Calculated properties

| Crystal | Symmetry | Case | Theory | Remark | Average volume per atom [Å³/atom] | lab value |
|---|---|---|---|---|---|---|
| Cu4SnGeS6 | Cm | +3% biaxial strain in the (100) plane | AM05 | - | 19.8 | - |
| trigonal TiNbNi2Zn2 | P-3m1 | at 5 GPa | r²SCAN+SOC | - | 13.0 | - |
| Sr2YFeO6 | Fm-3m | - | LAK | not the ground state | 13.3 | - |
| Cs3NaMoWO8 | P3m1 | +1% biaxial strain in the (0001) plane | GGA-PBEsol | - | 20.5 | - |
| GaSb (gallium antimonide) | - | at 4.5 GPa | HSE06 hybrid DFT | - | 26.9 | - |
| tetragonal LaGaAl3 | I4mm | - | GGA-PBEsol | - | 20.2 | - |
| paramontroseite vanadium dioxide | - | biaxial ε∥ = +1%, (001) plane | HISS | - | 10.7 | unstrained VO2 (Pnma): volume 11.21 Å³/atom (diffraction) |
| tetragonal BaLa2Ag3 | P4/mmm | - | PET-OMat-S (machine-learned potential) | - | 30.3 | - |
| trigonal MnNi3Ga2 | P-3m1 | biaxial ε∥ = -1.5%, (0001) plane | SevenNet-0 (machine-learned potential) | - | 12.0 | - |
| monoclinic Ca2Si3O8 | C2/m | - | GGA-PBEsol | - | 10.4 | - |
| L12 PtAu3 | Pm-3m | - | DFT-LDA | - | 16.3 | - |
| Ruddlesden–Popper Sr4Ti3O10 | - | biaxial ε∥ = -1.6%, (110) plane | rigid-ion Morse (force field) | - | 12.5 | - |